Calculated properties

## MnCoB4 (Pmm2), (110) surface, 9.4 Å film
DFT-LDA results
remark: doubtful
work function Φ: 5.41 eV

## In3GaSe2S2 (P3m1), Zn substitutional on In (Zn_In) (site 1 of 3), -3% (0001) epitaxial strain, dopant fraction 1/12
PBE+D3(BJ) results
remark: doubtful: the moment doesn't fit the electron count, so bands are partly filled on this k-mesh
net spin magnetic moment per cell: 0.558 μB
highest spin moment of any atom: 0.028 μB

## CrF2 (P21/c), under -1.2% of biaxial strain in the (100) plane
WC results
highest spin moment of any atom: 3.017 μB
lab value: unstrained CrF2 (P21/c): ordered moment = 3.96 μB (for Cr, 4.2 K)

## ordered W0.6Mo0.4(010) surface (Fmmm), 6.7 Å thick film
GGA-PBEsol results
mean NN distance: 2.659 Å
slab thickness between the outermost nuclei: 4.314 Å
shortest interatomic distance: 2.648 Å

## NiAs-type SnCu(10-10) surface, 14.3 Å thick film
GGA-PBEsol results
average DOS within approximately ±0.2 eV of the Fermi level: 0.460 states/eV per atom

## monoclinic digallium trisulfide (Cc)
GGA-PBE results
average volume per atom: 23.0 Å³ per atom
lab value: volume = 21.34 Å³/atom (294 K, diffraction)

## Ta2WRu (P4/mmm), (110) surface, 11.2 Å film
r2SCAN+SOC results
remark: doubtful: it includes the strain energy of another functional's geometry
surface formation energy: 3.05 J m-2

## Cu2InGaO4(11-20) surface (P-3m1), 8.0 Å thick film
revPBE+D3(BJ) results
CBM depth below vacuum: 4.32 eV

## elemental silicon (Si), (111)-oriented surface, H-capped slab of thickness 6.3 Å
r²SCAN results
CBM depth below vacuum: 3.41 eV

## NiCO3 (R-3c)
HSE results
remark: not the ground state
highest spin moment of any atom: 1.736 μB
lab value: ordered moment = 1.9 μB (for Ni, at 4.5 K, by neutron diffraction, on a powder)

## InGaAl2O6 (R3), neutral Li interstitial, 40-atom cell
GGA-PBEsol results
largest displacement magnitude among host-lattice atoms: 0.276 Å

## orthorhombic germanium(II) sulfide (Pnma)
r²SCAN results
conduction-band effective mass: 0.32 m₀